{"formula": "Zr5Li", "sg": "P4/mmm", "xc": "DFT-LDA", "ΔH_f [eV/atom]": 0.08}
{"formula": "Ta2O5", "sg": "C2/m", "case": "+2% biaxial strain in the (100) plane", "xc": "r2SCAN+D3(BJ)-ATM+SOC", "calculated direct band gap [eV]": 3.710, "lab value": "unstrained Ta2O5 (Amm2): band gap = 4.0 eV (powder, diffuse reflectance)"}
{"formula": "Cs2ZnMgI2Br4", "sg": "I4/mmm", "xc": "r²SCAN", "crystallographic density D_x [g/cm^3]": 4.484, "mean NN distance [Å]": 2.879, "length of lattice vector a [Å]": 7.758, "c [Å]": 11.43, "mean Zn-site bond distance (CN = 6) [Å]": 2.770}
{"formula": "Ba2SiGeO6", "sg": "Fm-3m", "xc": "MACE-MPA-0 (machine-learned potential)", "ΔH_f [eV/atom]": -2.40}
{"formula": "β-Ge3N4", "case": "ε_biax = -1% in the (10-10) plane", "xc": "GW (G₀W₀@r2SCAN)", "calculated direct band gap [eV]": 4.197}
{"formula": "AgAlSiS4", "sg": "I-4", "xc": "r2SCAN+D4", "remark": "without LO-TO splitting", "ω_max(Γ) [1/cm]": 528}
{"formula": "GeSn", "sg": "Pmna", "xc": "PET-OMAD-S (machine-learned potential)", "remark": "metallic, and in good metals electrons carry most of the heat; the lattice part leaves out scattering by electrons, so may be too high", "directionally averaged lattice thermal conductivity κ_L at 300 K [W/mK]": 6.787, "κ_l,avg (300 K, no isotope scattering) [W/mK]": 6.998}
{"formula": "Pt6AlGe", "sg": "I-42m", "xc": "rev-vdW-DF2", "remark": "doubtful: it includes the strain energy of another functional's geometry", "ΔH_f [eV/atom]": -0.46}